First-principles data

TPSSh run on AgLi2NaI4 (space group I-42m, No. 121), -1.5% [110] uniaxial strain finished: calculated direct band gap = 4.113 eV
HSE run on Fr2Tl3InCl6 (space group Amm2) finished: calculated direct band gap = 3.430 eV
RS-DDH run on Al2GaAs2Sb (space group I-4m2, No. 119) finished: calculated direct band gap = 1.475 eV
HSE run on Al2In2Sb3As (space group R3m, No. 160) finished: calculated direct band gap = 0.413 eV, harmonic mean of the directional hole effective masses = 0.135 m0
HSE run on HgCu2GeSe2Te2 (space group Fmm2, No. 42), biaxially strained by +1.6% in the (010) plane (remark: doubtful) finished: calculated direct band gap = 0.369 eV
HSE run on Zn2Mg2S3Te (space group Amm2, No. 38) finished: calculated direct band gap = 1.996 eV, harmonic mean of the directional hole effective masses = 0.439 m0, Voigt–Reuss–Hill shear modulus = 23.46 GPa, modulus of elasticity (Hill average) = 61.93 GPa, polycrystalline Poisson's ratio ν (Hill average) = 0.320, polycrystalline P-wave velocity = 4.999 km/s
DD-RSH-CAM run on La2CN2O2 (space group P-3m1, No. 164) finished: calculated direct band gap = 5.992 eV
SCAN+rVV10 run on NbSrNO2 (space group P4mm, No. 99) finished: calculated direct band gap = 1.933 eV; vs experimental value: NbSrNO2 (alloy, I4/mcm): band gap = 1.9 eV (optical absorption edge)
HSE run on weberite strontium pyroantimonate, biaxially strained by -2.4% in the (001) plane finished: calculated direct band gap = 3.992 eV
HSEsol+SOC run on Sr2OI2 (space group Ibam, No. 72), biaxially strained by +2% in the (100) plane finished: calculated direct band gap = 3.992 eV
DD-r²SCANH run on VTlBr6 (space group C2/m, No. 12) finished: calculated direct band gap = 1.222 eV
HSE run on Rb2TiCl6 (space group P-3m1) finished: calculated direct band gap = 3.500 eV
HSE06+D3(BJ) run on Sc2H2IBr3 (space group P3m1) finished: calculated direct band gap = 3.150 eV
DD-RSH-CAM+SOC run on NiSrTeO6 (space group P312, No. 149), biaxially strained by +1.2% in the (0001) plane finished: calculated direct band gap = 4.751 eV
GW (G0W0@PBEsol) run on Y4CdSe7 (space group Cm, No. 8), with the lattice vectors of MgY4Se7 finished: calculated direct band gap = 1.937 eV
HSE run on CdMg2O3 (space group P-3m1, No. 164), under 6 GPa finished: calculated direct band gap = 4.006 eV
HSE06+D3(BJ) run on Ti2HfS6 (space group P-31m, No. 162), biaxially strained by -1.5% in the (0001) plane finished: calculated direct band gap = 1.483 eV, E_strained − E_unstrained = 5.372 meV per atom, average in-plane stress (tensile positive) = -3.097 GPa
HSE run on beta-PtO2 (space group Pnnm), -1.5% uniaxial strain along [001] finished: calculated direct band gap = 2.182 eV, E_strained − E_unstrained = 3.501 meV per atom, uniaxial stress σ (positive in tension) = -6.735 GPa
sX-LDA run on Hf2N2S (space group Immm, No. 71), -3.6% [010] uniaxial strain finished: calculated direct band gap = 2.821 eV
DD-r²SCANH run on ZnMgSe2 (space group R3m, No. 160) finished: calculated direct band gap = 3.256 eV
DFT-LDA run on Al2InP2As (space group Cm, No. 8) finished: calculated direct band gap = 1.586 eV
HSE run on SnGe2Se6 (space group C2/c) finished: calculated direct band gap = 2.148 eV
TASK run on LaAlSeS (space group Pm), -0.8% biaxial strain in the (001) plane finished: calculated direct band gap = 1.584 eV
HSE06+D3(BJ) run on W2SnS3Se3 (space group Cm), -0.8% biaxial strain in the (001) plane finished: calculated direct band gap = 1.093 eV, E_strained − E_unstrained = 1.908 meV per atom, average in-plane stress (tensile positive) = -1.979 GPa
HSE run on ZrLiRbF6 (space group P312, No. 149), with the lattice vectors of CsLiZrF6 finished: calculated direct band gap = 9.170 eV
evGW0@r²SCAN run on AlNbO4 (space group P2/c), +1% biaxial strain in the (100) plane finished: calculated direct band gap = 5.322 eV
PBE0 run on monoclinic Cu2SiS3, +3.6% [001] uniaxial strain finished: calculated direct band gap = 2.914 eV, E_strained − E_unstrained = 7.337 meV per atom, uniaxial stress σ (positive in tension) = 3.698 GPa; vs experimental value: unstrained Cu2SiS3 (Cc): band gap = 2.56 eV (powder)
LAK run on B2NP (space group P-4m2, No. 115), biaxially strained by +0.8% in the (001) plane finished: calculated direct band gap = 1.142 eV
LDA+SOC run on HfRuI6 (space group P-31m), +0.75% biaxial strain in the (0001) plane finished: calculated direct band gap = 1.031 eV
HSE run on MoCl3 (space group R-3c) finished: calculated direct band gap = 2.684 eV, maximum site-projected spin moment = 2.223 Bohr magnetons
GW (G0W0@r²SCAN) run on RbAsTe2 (space group R3m, No. 160) finished: calculated direct band gap = 1.754 eV
M06-SX run on Ti2Si3C5 (space group Imm2) finished: calculated direct band gap = 2.046 eV